PBEsol+SOC gives NpCuNO (space group P4/nmm) an electronic density of states near the Fermi level (within about 0.2 eV) of 1.421 states/eV per atom, a maximum atom-resolved spin moment of 2.778 Bohr magnetons and a largest orbital moment magnitude on any atom of 2.395 Bohr magnetons.
evGW0@r2SCAN predicts that monoclinic BeZnHg3Te5 (space group Pm, #6) has a calculated E_gap of 0.8 eV.
DFT (PBEsol) predicts that orthorhombic Mg3MnO4 (space group Pmmm, #47) has a unit-cell parameter a of 3.000 angstrom, a unit-cell edge length b of 4.258 angstrom, a lattice constant c of 6.052 angstrom, a volumetric mass density of 4.121 g/cm3, a nearest-neighbor distance averaged over all atoms of 2.107 angstrom and a minimum first-shell distance around Mn of 2.129 angstrom.
hybrid DFT (HSE06) gives trigonal AlInCr2O8 (space group P-3m1, #164) (remark: doubtful: it includes the strain energy of another functional's geometry) a formation energy of -1.7 eV per atom.
TPSS gives orthorhombic MnCoPtNi (space group Pmmm, #47) a magnetic moment per atom of 1.4 μB/atom.
hybrid DFT (HSE06) gives trigonal RuW3C2N2 (space group P3m1, #156) a calculated E_gap of 0.0 eV.
r2SCAN+D4 gives hexagonal BaSb (space group P6_3/mmc, #194) an electronic density of states near the Fermi level (within about 0.2 eV) of 1.238 states/eV per atom, an average Fermi velocity of 3.148 10⁵ m/s and a ΔE relative to P-62m of 377.6 meV/atom.
DFT (r2SCAN) gives tetragonal ScMnFe2C (space group P4/mmm, #123) (remark: doubtful) a formation energy of -0.1 eV per atom.
DFT (r2SCAN) predicts that rhombohedral CaIn2SrCl6 (space group R3, #146) has a volume of 32 Å³/atom.
OFR2 gives tetragonal BaCdPt (space group P4/nmm, #129) (+1.2% biaxial strain in the (001) plane) an electronic density of states near the Fermi level (within about 0.2 eV) of 0.283 states/eV per atom.
r2SCAN+rVV10 gives rhombohedral C4Cl3CoO4Ge (space group R3, #146) a formation energy of -0.9 eV per atom.
N12 predicts that VB4 (space group Immm) has a volume of 8 Å³/atom.
DFT (r2SCAN) predicts that trigonal Al5InSb2As4 (space group P3m1, #156) has an absorption edge at α = 10 μm⁻¹ of 2.547 eV, a reflectance R at λ = 589 nm of 32.32 %, a refractive index at 589 nm of 3.629, a 589 nm extinction coefficient of 0.146, a refractive index at 193 nm of 1.147 and a 193 nm extinction coefficient of 2.566.
DFT (PBEsol) predicts that hexagonal InGeP (space group P6_3mc, #186) (-1.5% biaxial strain in the (11-20) plane) has a unit-cell parameter a of 3.631 angstrom, a lattice constant c of 10.75 angstrom, a volumetric mass density of 5.818 g/cm3, a nearest-neighbor distance averaged over all atoms of 2.580 angstrom, a minimum first-shell distance around In of 2.849 angstrom and a longest In bond length in the first coordination shell of 3.089 angstrom.
hybrid DFT (HSE06) predicts that double perovskite Sr2FeNbO6 (space group I4/m, #87) (remark: not the ground state; doubtful: the run may have ended in a false, metastable or unconverged electronic or spin state) has a magnetic moment per atom of 0.1 μB/atom.
revTPSS predicts that monoclinic Cs2InSb (space group P2_1/m, #11) (+1% uniaxial strain along [010]) has a harmonic mean of the directional hole effective masses of 1.270 m_e.
optB88-vdW gives half-Heusler TiPtGe (space group F-43m, #216) a calculated E_g^dir of 1.744 eV.
hybrid DFT (HSE06) gives rhombohedral Pb2MgSn2S5 (space group R-3m, #166) a calculated E_gap of 0.3 eV.
DFT (PBEsol) predicts that Mo2CrN (space group P63/mmc) has an electronic density of states near the Fermi level (within about 0.2 eV) of 1.020 states/eV per atom, a spin polarisation of the electronic states near the Fermi level of -14.59 % and a maximum atom-resolved spin moment of 1.271 Bohr magnetons.
rev-vdW-DF2 predicts that orthorhombic NiNO2F6 (space group Cmmm, #65) (remark: doubtful: the average over energy may be far from the value at the Fermi level itself, and can even change the other way) has an electronic density of states near the Fermi level (within about 0.2 eV) of 0.809 states/eV per atom.
DFT (PBEsol) predicts that orthorhombic BaSn (space group Cmcm, #63) has a volume of 38 Å³/atom. Experimentally, BaSn (Cmcm) has a volume of 38.53 Å³/atom (diffraction).
LC-ωPBE predicts that monoclinic Cd3BeS2Te2 (space group Pm, #6) (+1.5% biaxial strain in the (001) plane, other dimensions held) has a calculated E_g^dir of 6.055 eV.
HSE06+D3(BJ) gives monoclinic Bi2SSe2 (space group C2/m, #12) (at 0.5 GPa) a calculated E_gap of 1.5 eV.
DFT (r2SCAN) gives orthorhombic InGa4AlP6 (space group Pmm2, #25) (+3% uniaxial strain along [001]) an electron band mass of 0.36 m_e.
DFT (r2SCAN) predicts that NiPt3Te4 (space group Fmmm) (+1% biaxial strain in the (001) plane) has a volume of 26 Å³/atom.
DFT (r2SCAN) gives rhombohedral Cd3ZnS3Se (space group R3m, #160) an electronic density of states near the Fermi level (within about 0.2 eV) of 0.052 states/eV per atom.
DFT (PBEsol) predicts that cubic Ba2UCuO6 (space group Fm-3m, #225) has an electronic density of states near the Fermi level (within about 0.2 eV) of 0.758 states/eV per atom.
hybrid DFT (HSE06) gives orthorhombic Cd4MgHgBe2Te8 (space group Imm2, #44) an electron band mass of 0.13 m_e.
DFT (PBEsol) predicts that LaOsAl4 (space group Pmma) (-1.2% biaxial strain in the (010) plane) has a volume of 19 Å³/atom.
rev-vdW-DF2 gives monoclinic HgMnBr6 (space group C2/m, #12) a magnetic moment per atom of 0.4 μB/atom.
DFT (r2SCAN) predicts that monoclinic Li2SnGeTe4 (space group Cm, #8) (remark: doubtful: it relaxed to a cell whose proportions differ from the given one's by over 8%) has a harmonic mean of the directional hole effective masses of 0.485 m_e.
DFT (PBEsol) gives hexagonal Mo2ZnN (space group P6_3/mmc, #194) an electronic density of states near the Fermi level (within about 0.2 eV) of 0.414 states/eV per atom, a Voigt–Reuss–Hill shear modulus of 79.75 GPa, a Hill-averaged Young's modulus of 215.0 GPa, a c11 of 307.1 GPa, a c12 of 227.6 GPa and a c13 of 164.9 GPa.